Calculated properties

Q: What does PBE+D3(BJ) give for the neutral S_{W} defect (site 2 of 2) in W3MoS8 (space group P-6m2) (48-atom cell)?
A: The calculated max. energy gap near EF is 0.231 eV and the calculated energy gap between occupied and unoccupied states is 0.137 eV.
Experimentally, Mo0.25W0.75S2 (alloy, P63/mmc) has a band gap of 2.27 eV (1 layer, 300 K, scanning tunnelling spectroscopy).

Q: What does PBEsol give for InGaAl2O6 (space group Cm)?
A: The hole conductivity effective mass (directional harmonic mean) is 2.992 m0.

Q: What does r²SCAN give for the neutral V_{Ti} defect (3-fold site) in Ti8C5 (space group R-3m) (26-atom cell)?
A: The avg. 1NN radial relaxation around the defect (+ outward, − inward) is 0.087 Å and the maximum change in position of a host atom is 0.087 Å.

Q: What does WC give for Pt3PdSi4 (space group Pm)?
A: The mean density of states in a window of roughly ±0.4 eV centred on EF is 0.244 states/eV per atom.

Q: What does PBE+D3 give for a two-dimensional crystal of Al2SeS (space group R3m) (1 layer) (remark: doubtful)?
A: The IP is 6.11 eV.

Q: What does SevenNet-0 (machine-learned potential) give for W2GeSi3 (space group Cmmm)?
A: The ΔHf is -0.30 eV atom⁻¹.

Task: estimate the PBE0@PBE result for the (110) surface of zinc-blende GaN (space group F-43m) (9.6 Å film).
Answer: IP 7.04 eV
As measured, GaN (P63mc) has an ionisation energy of 7.5 eV (p-type; sum of electron affinity and band gap).

Q: What does PBEsol give for the (001) surface plane of rock-salt InN (space group Fm-3m) (20.9 Å film)?
A: The mean nearest-neighbour distance is 2.311 Å, the slab thickness between the outermost nuclei is 18.54 Å and the minimum interatomic distance is 2.297 Å.

Task: estimate the PBEsol result for the neutral V_{Si} defect in ThFe2CSi (space group Cmcm) (30-atom cell) (remark: doubtful).
Answer: mean density of states in a window of roughly ±0.4 eV centred on EF 0.789 states/eV per atom, spin polarization near EF -5.61 %, net spin magnetization integrated over the cell 3.5 Bohr magnetons and maximum atom-resolved spin moment 1.066 Bohr magnetons

Task: estimate the PBE+D3(BJ) result for a sheet of GaSbTe3 (space group R3m) (3 layers).
Answer: cleavage energy 0.53 J m-2

Task: estimate the PBE0@PBE result for a two-dimensional crystal of monoclinic As2Se3 (2 layers).
Answer: calculated smallest direct gap 3.218 eV
Measurements on bulk As2Se3 (phase not stated) find a smallest direct gap of 2.2 eV (single crystal, optical absorption and photoconduction).

Q: What does r²SCAN give for the neutral C_{i} defect in TiNb2Al9 (space group C2/m) (36-atom cell, from the pure elements) (remark: doubtful: it includes the strain energy of another functional's geometry)?
A: The energy of formation is 0.80 eV.